First-principles data

Within MACE-MPA-0 (machine-learned potential), SiGe in Ama2 (uniaxial strain ε = +1% along [010]) (remark: without LO-TO splitting) is found to have a highest zone-center phonon frequency of 394 cm⁻¹. When Si0.5Ge0.5 (diamond-type random alloy, Fd-3m) is measured, the highest zone-centre phonon is 490 cm⁻¹ (film, 300 K, Raman scattering).
SiSe₂ in P3₁21 (ε_biax = -1% in the (0001) plane) was studied in PBEsol, where its energy relative to the unstrained cell equals 1.320 meV/atom and its mean in-plane stress, positive in tension equals -0.663 GPa.
zirconium iron telluride (Zr₆FeTe₂) in P-62m (ε_biax = +3% in the (0001) plane) was studied in PET-OMat-S (machine-learned potential), where its energy relative to the unstrained cell equals 19.70 meV/atom and its mean in-plane stress, positive in tension equals 5.216 GPa.
Within SCAN, intermetallic Mn₆PtAl₂ in P-62m (at 10 GPa) (remark: doubtful) is found to have a volume of 11.2 Å³ per atom.
Within PBE, tin telluride (SnTe) in R3m is found to have a volume of 32.7 Å³ per atom. Measurements on SnTe (Fm-3m) find a volume of 31.55 Å³/atom (diffraction).
Within r2SCAN, Ti2WCu3 in P3m1 (at 15 GPa) is found to have a density of states within about 0.2 eV of the Fermi level of 0.911 states/eV per atom.
Within WC, zirconium nitride (ZrN) in P6₃/mmc (ε_biax = -4.5% in the (0001) plane) (remark: without LO-TO splitting) is found to have a highest zone-center phonon frequency of 645 cm⁻¹.
Within r2SCAN, a 2D slab of TeI (under an in-plane biaxial strain of -0.75%) is found to have an electron affinity of 4.49 eV.
Sn₂S₂SeTe in P3m1 was studied in SCAN (remark: doubtful: it includes the strain energy of another functional's geometry), where its formation energy equals -0.27 eV per atom.
Within GFN1-xTB (tight binding), In4GaAlN6 in Cm (-3.6% uniaxial strain along [100], other dimensions held) is found to have an energy relative to the unstrained cell of 8.538 meV/atom and a uniaxial stress, positive in tension of -4.995 GPa.
scandium gallium nitride (ScGaN₂) in P3m1 (in the AlGaN₂ lattice) was studied in GW (G0W0 from PBE), where its computed band gap equals 3.98 eV.
Within optB86b-vdW, AlB2-type ScB₂ (remark: without LO-TO splitting) is found to have a highest zone-center phonon frequency of 747 cm⁻¹.
Ca₄NSbBr₂ in I-4m2 (at 3 GPa) was studied in PBE0@PBE, where its computed smallest direct gap equals 3.015 eV.
löllingite-type RuAs₂ (at 16 GPa) was studied in MACE-MPA-0 (machine-learned potential), where its lowest optical phonon at the zone centre (negative if imaginary) equals 120.5 cm⁻¹.
Within PBEsol, BaPbHf2O6 in Pmm2 (remark: doubtful) is found to have a mean distance to the nearest neighbour of 2.180 Å, a lattice constant b of 8.266 Å and a mean distance from the Hf site to its 6 nearest neighbours of 2.075 Å.
Within HSE06@PBE, yttrium niobium oxide (YNbO₄) in P-4m2 (at 6 GPa) is found to have a computed band gap of 3.85 eV. Measurements on YNbO4 (C2/c) find an optical gap of 4.4 eV (at an unstated temperature, from Tauc plots of transmittance, on a single crystal).